Computed values

r²SCAN gives tetragonal ZnPtTaZr (space group P4mm) a density of states within about 0.2 eV of the Fermi level of 0.850 states/eV per atom and a mean Fermi velocity of 4.113 10⁵ m/s.
HSE06@PBE predicts that KLiSnN2 (space group P-4m2) (-1% biaxial strain in the (100) plane) has a calculated smallest direct gap of 1.731 eV.
revPBE+D3(BJ) gives rhombohedral MgGeN2 (magnesium germanium nitride) (space group R-3m) (remark: doubtful: it includes the strain energy of another functional's geometry) a formation energy of -0.5 eV per atom.
LDA gives rhombohedral Sb2SeTe2 (space group R3m) (remark: doubtful: it includes the strain energy of another functional's geometry) a formation energy of -0.1 eV per atom.
mBJ gives monoclinic Cu4CdMnSi2Se8 (space group Pm) a largest spin moment on one atom of 4.307 μB.
WC gives Co6PtNi (space group P-6m2) (+1% uniaxial strain along [11-20]) a density of states within about 0.2 eV of the Fermi level of 0.691 states/eV per atom, a spin polarisation near the Fermi level of -49.65 % and a largest spin moment on one atom of 1.736 μB.
When Pd (Fm-3m) is measured, the volume is 14.75 Å³/atom (diffraction). MACE-MPA-0 (machine-learned potential) gives dhcp palladium a volume of 16 Å³ per atom.
LAK gives orthorhombic Hf2MgO5 (space group Cmcm) a formation energy of -3.7 eV per atom.
r²SCAN gives Sr2TiMoO6 (space group Fm-3m) a volume of 12 Å³ per atom.
LDA predicts that tetragonal InScYN3 (space group I4mm) has a hole mass (harmonic mean over directions) of 0.369 m_e.
PET-OMat-S (machine-learned potential) gives tetragonal GaLaAs (space group I-4m2) (remark: without LO-TO splitting) a highest zone-center phonon of 219 cm⁻¹.
MS2 gives tetragonal SnPb4Se5 (space group I4/mmm) (+3% equibiaxial strain in (001), other strain components zero) a calculated band gap of 0.2 eV.
Experimentally, InAs (P63mc) has a highest zone-centre phonon of 217.2 cm⁻¹ (nanostructure, 78 K, Raman scattering). PBEsol predicts that wurtzite indium arsenide (applied [1-100]–[11-20] shear of +0.75%) (remark: without LO-TO splitting) has a highest zone-center phonon of 218 cm⁻¹.
PBEsol gives orthorhombic WTiHf2O8 (space group Pmmm) (uniaxially strained by +0.8% along [100]) a longest distance from O to its first shell of neighbours of 2.086 Å and a mean transverse strain of -0.260 %.
r²SCAN gives monoclinic BiZr2As3S12 (space group Pm) (remark: doubtful) a hole mass (harmonic mean over directions) of 1.553 m_e.
In the lab, unstrained ZnO (P63mc) shows a band gap of 3.4 eV (298 K). LDA predicts that B4 zinc oxide (uniaxially strained by +0.5% along [11-20]) has a calculated band gap of 0.7 eV.
PET-MAD-S 1.6 (machine-learned potential) gives Li4PbSe2I2 (space group P4/mmm) (+2.4% uniaxial strain along [100]) an energy relative to the unstrained cell of 1.385 meV/atom and a uniaxial stress, positive in tension of 0.680 GPa.
PBE0@PBE gives orthorhombic Ta2Pt3Se8 (space group Pbam) a calculated band gap of 1.9 eV.
PBEsol gives tetragonal ZnIn2S4 (zinc indium sulfide) (space group I-4) an elastic Debye temperature of 250.3 K.
SevenNet-0 (machine-learned potential) gives monoclinic CdZn2CaO4 (space group Pm) a lowest optical phonon at the zone centre (negative if imaginary) of 64.03 cm⁻¹.
PBEsol gives InAl6Sb5As2 (space group Imm2) a formation energy of -0.2 eV per atom.
EAM (force field) predicts that Fe2Pt2PdNi3 (space group Pmm2) (-3% uniaxial strain along [001]) has a volume of 12 Å³ per atom.
Experiment gives NbN (Fm-3m) a plasma energy of 9.15 eV (film, Drude-Lorentz fit to a published dielectric function). PBEsol predicts that WC-type niobium nitride (at 9 GPa) (remark: doubtful) has a Drude plasma energy (in the basal plane) of 1.905 eV and a Drude plasma energy (along c) of 1.522 eV.
CHGNet 0.3.0 (machine-learned potential) gives Ag2TaNbO6 (space group R3) (+0.8% biaxial strain in the (11-20) plane) a volume of 13 Å³ per atom.